First-principles data

CsCl-type ZrRu was studied in DFT (PBEsol), where its computed band-gap energy equals 0.0 eV. HgBe3Te4 in P-43m (biaxial ε∥ = +1.5%, (110) plane) was studied in r2SCAN meta-GGA (remark: doubtful), where its static relative permittivity equals 11. Zr6CdGa in Pm-3 was studied in rSCAN, where its D(E) averaged from about 0.2 eV below to about 0.2 eV above EF equals 0.540 states/eV per atom. Within PET-OMat-S+D3(BJ) (machine-learned potential), C2H3AgClN in P21/m (3 GPa) (remark: without LO-TO splitting) is found to have an ω_max(Γ) of 3064 cm^-1. Within HLE17, ordered Mg0.5Zn0.5Te in R3m (biaxial ε∥ = +0.75%, (0001) plane) is found to have a computed minimum direct band gap of 1.994 eV. ordered Sn0.25Ge0.75Te in Pm-3m was studied in r2SCAN meta-GGA, where its V/N equals 28 Å³ per atom. VMoSSe3 in P3m1 was studied in DFT (PBEsol), where its magnetization M equals 0.1 μB/atom. Within SCAN0, Al3InSc2N6 in P-3m1 (biaxial ε∥ = -0.8%, (0001) plane) is found to have a computed band-gap energy of 3.4 eV. In the lab, CuBa2O2Cl (R-3m) shows a volume of 24.99 Å³/atom (diffraction). CuBa2O2Cl in R-3m was studied in SevenNet-0 (machine-learned potential), where its V/N equals 26 Å³ per atom. AuBa2O3 in Immm was studied in MACE-MPA-0 (machine-learned potential), where its compression modulus equals 70 GPa. Within PET-MAD-S 1.6+D3(BJ) (machine-learned potential), Zn2AcPN4 in I-42m (biaxial ε∥ = +1.5%, (100) plane) is found to have a V/N of 12 Å³ per atom. HfCuBiS4 in Imma was studied in r2SCAN meta-GGA (remark: without LO-TO splitting), where its ω_max(Γ) equals 342 cm^-1.